First-principles data

We ran r2SCAN on MoZr₂TiN₄ (#65) and found that its mean atomic volume is 11.0 Å3/atom. When Mg3Cd2Se5 (I-4m2) is calculated with HLE17, the theoretical E_g^dir is 2.432 eV. When Cu2SbTe (P-6m2) is calculated with MACE-MPA-0 (machine-learned potential), the formation energy is 0.01 eV atom⁻¹. When BeS (P63/mmc) is calculated with rMGGAC, the theoretical E_g^dir is 4.608 eV. When Ga5AsSb4 (Cm) is calculated with HISS+SOC, the theoretical E_g^dir is 0.930 eV and the hole effective mass m_h* harmonically averaged over directions is 0.103 m0. In the lab, GaAs0.2Sb0.8 (alloy, F-43m) shows a band gap of 0.68 eV (polycrystal, 300 K, optical). We ran WC on Mg₃Y (#221) and found that its electronic DOS in a window of about ±0.2 eV centered on the Fermi energy is 0.900 states/eV per atom and its average Fermi velocity is 4.377 10⁵ m/s. When RbCdP (P4/nmm) (on the lattice of KCdP) is calculated with HSE06, the theoretical band-gap energy is 1.16 eV. We ran HSE06 on Ti₂CSi MAX phase (biaxially strained by +1.5% in the (0001) plane) and found that its mean atomic volume is 12.9 Å3/atom. We ran revM06 on n = 2 Ruddlesden–Popper Sr₃Ti₂O₇ (biaxially strained by +1.6% in the (001) plane) and found that its theoretical band-gap energy is 5.37 eV. In experiments on unstrained Sr3Ti2O7 (I4/mmm), the band gap is 3.44 eV (powder, 295 K, diffuse reflectance). When La4Y4BiSb3 (I4mm) is calculated with r2SCAN+SOC, the mean atomic volume is 31.7 Å3/atom. We ran PBEsol on Ga₂STe₂ (#44) and found that its ε(0) is 13.1. When TlAt (thallium astatide) (#225) is calculated with PBEsol, the ε(0) is 19.8. When NaGaPH (#156) is calculated with MS2, the mean atomic volume is 17.5 Å3/atom. We ran PBEsol on Al₂S₃ (aluminium sulfide) (#44) and found that its lowest zone-center optical phonon frequency (negative if imaginary) is 84.90 cm^-1, its isotropic average of the lattice thermal conductivity tensor at 300 K is 14.31 W m⁻¹ K⁻¹ and its average lattice thermal conductivity of the isotopically pure crystal at 300 K is 14.47 W m⁻¹ K⁻¹. We ran r2SCAN+SOC on WRh2 (Immm) and found that its formation energy is -0.17 eV atom⁻¹. We ran PET-OMAD-S (machine-learned potential) on 2H-silicon carbide (biaxially strained by -1.5% in the (112̄0) plane) and found that its energy relative to the unstrained structure is 8.110 meV atom⁻¹ and its mean in-plane stress σ_∥ (positive = tensile) is -8.486 GPa. When ordered KBa₀.₅Sr₀.₅Sb (#115) is calculated with HSE06 (remark: without LO-TO splitting), the highest phonon wavenumber at q = 0 (without LO–TO splitting) is 140 cm^-1. We ran rVV10 on NbPt₂S₃Se₃ (#8) and found that its electronic DOS in a window of about ±0.2 eV centered on the Fermi energy is 0.412 states/eV per atom, its shear modulus (VRH average) is 23.34 GPa, its Young's modulus (Voigt–Reuss–Hill average) is 59.44 GPa and its Poisson's ratio (Hill) is 0.273. When SrCu₂Te₂ (#139) (-2.4% uniaxial deformation along [100]) is calculated with BLYP (remark: without LO-TO splitting), the highest phonon wavenumber at q = 0 (without LO–TO splitting) is 125 cm^-1. When ordered Mo₀.₅W₀.₅Al₂ (#65) is calculated with r2SCAN+SOC, the electronic DOS in a window of about ±0.2 eV centered on the Fermi energy is 0.799 states/eV per atom. We ran HSE06 on HfNiBi (#216) (biaxially strained by +3% in the (110) plane) and found that its theoretical band-gap energy is 0.00 eV. We ran N12 on Sr₃Ca₃Pt₃Ag₂Au (#5) (under biaxial strain of +2.4% in the (100) plane, other dimensions fixed) and found that its electronic DOS in a window of about ±0.4 eV centered on the Fermi energy is 0.428 states/eV per atom, its energy relative to the unstrained structure is 9.425 meV atom⁻¹ and its mean in-plane stress σ_∥ (positive = tensile) is 2.403 GPa. We ran M06 on BaSrTe2 (P4/mmm) (+1% uniaxial strain along [001]) and found that its theoretical E_g^dir is 3.056 eV. When ordered GaSb₀.₆₂₅As₀.₃₇₅ (#119) is calculated with PBEsol, the Γ-point frequency of the computational cell's topmost phonon branch is 237.4 cm^-1 and the energy relative to the composition-weighted average of GaAs and GaSb in their F4̄3m forms is 29.02 meV atom⁻¹.